Computed values

Sc2TiInO (space group P4/mmm), on the lattice of Sc2TiAlO / LDA / magnetic moment per atom 0.00 μB/atom
HfMnIrRh (space group F-43m) / PBEsol / magnetic moment per atom 1.20 μB/atom
V2SnWS8 (space group Pmm2) / rVV10 / magnetic moment per atom 0.10 μB/atom
Zr5Cr (space group P4/mmm) / r2SCAN / magnetic moment per atom 0.45 μB/atom
MnNi2Ga (space group P4/mmm), on the lattice of MnIr2Ga / r²SCAN+rVV10 / magnetic moment per atom 1.32 μB/atom; vs experiment: unstrained MnNi2Ga (martensite): saturation moment per atom = 1 μB (approximate, read from composition map)
VF2Cl2 (space group P2/c) / r2SCAN / magnetic moment per atom 0.20 μB/atom
NiCN2 (space group P-6m2), at 8 GPa / HSE06 / magnetic moment per atom 0.00 μB/atom
VAg2 (space group Cmcm) / HSE06 (remark: not the ground state; doubtful: the cell isn't fully relaxed) / magnetic moment per atom 1.00 μB/atom
ordered TiMnAl1.5Ga0.5 (space group I4mm) / r2SCAN / magnetic moment per atom 0.79 μB/atom
cubic BaFeO3 (space group Pm-3m), at 6 GPa / sX-LDA / magnetic moment per atom 0.80 μB/atom; vs experiment: BaFeO3 (cubic perovskite, Pm-3m) at ambient pressure: saturation moment per atom = 0.7 μB (powder, in a saturating field, magnetisation)
ZrRhCoAl (space group F-43m) / PBEsol+SOC (remark: not the ground state) / magnetic moment per atom 0.22 μB/atom
VClBr3 (space group Pmn2_1), at 4 GPa / LDA+U / magnetic moment per atom 0.20 μB/atom
Ta6Mn4CoPd (space group I4/mmm) / r2SCAN / magnetic moment per atom 0.16 μB/atom
Sr2Fe2OS2Cl2 (space group I4/mmm), -2% uniaxial strain along [001] / r2SCAN / magnetic moment per atom 0.89 μB/atom
chromium silicon telluride (CrSiTe3) (space group R-3), +1.6% uniaxial strain along [1-100] / MS1 / magnetic moment per atom 0.60 μB/atom; vs experiment: unstrained CrSiTe3 (R-3): saturation moment per atom = 0.56 μB (single crystal, 2 K, vibrating sample magnetometry)
CoCu5 (space group Cmmm) / PBEsol+SOC / magnetic moment per atom 0.20 μB/atom